crystal, space group, system, method, remark, result, experiment
C40 niobium disilicide, #180, "(0001) surface, 8.8 Å thick", GGA-PBE, doubtful: it includes the strain energy of another functional's geometry, E_surf 2.24 J/m², -
InSe, Pnnm, "(001) surface, 10.3 Å film", LAK, doubtful, calculated bandgap energy 1.05 eV, "bulk InSe (layered bulk crystal, polytype not specified, R3m): band gap 1.35 eV (optical transmission)"
PbAs2O6, #162, -, HSE06, -, calculated bandgap energy 3.38 eV, -
1T-TiSe2, P-3m1, "sheet, 3 layers", PBE+D3(BJ), -, density of electronic states g(E) within roughly 0.2 eV on either side of the Fermi level 0.291 states/eV per atom, -
Fe3Co4Ni5 intermetallic, #25, -, GGA-PBEsol, -, density of electronic states g(E) within roughly 0.4 eV on either side of the Fermi level 0.887 states/eV per atom; spin polarisation of the electronic states near the Fermi level -45.08 %; maximum atom-resolved spin moment 2.739 Bohr magnetons, -
2H-barium manganite, #194, -, r²SCAN, -, net magnetization 0.60 μ_B/atom, -
cubic gallium arsenide, -, "(110) surface, 10.2 Å thick", r²SCAN, -, ionization potential (IP) 5.17 eV, "ionisation energy 5.47 eV ((110) face, 300 K, photoelectric threshold)"
K4ZnAs2, R-3m, -, GGA-PBE, -, calculated largest spacing between adjacent energy levels near the Fermi level 0.717 eV; calculated ε(lowest unoccupied) − ε(highest occupied) 0.717 eV, -
strontium zirconium niobium oxide Sr3ZrNb2O9, #164, -, GGA-PBE, -, crystallographic density D_x 5.503 g cm⁻³; nearest-neighbor distance averaged over all atoms 2.205 Å; length of lattice vector a 5.797 Å; lattice parameter c 7.090 Å; mean interatomic distance between niobium and its 6 nearest neighbouring atoms 2.028 Å; mean interatomic distance between zirconium and its 6 nearest neighbouring atoms 2.091 Å, -
hcp palladium, -, "N_i⁰, 36-atom supercell, elemental reference states", r²SCAN, doubtful: it includes the strain energy of another functional's geometry, formation energy 1.16 eV, -
titanium molybdenum sulfide TiMoS4, #187, "N_S (next to 3 Ti), 1 of 16 replaced", GFN1-xTB (tight binding), doubtful: it relaxed to a cell whose proportions differ from the given one's by over 8%, density of electronic states g(E) within roughly 0.4 eV on either side of the Fermi level 0.330 states/eV per atom, -
IrCoAl4 intermetallic, #123, "V_Al⁰, 24 atoms/cell", GGA-PBE, -, density of electronic states g(E) within roughly 0.4 eV on either side of the Fermi level 0.385 states/eV per atom, -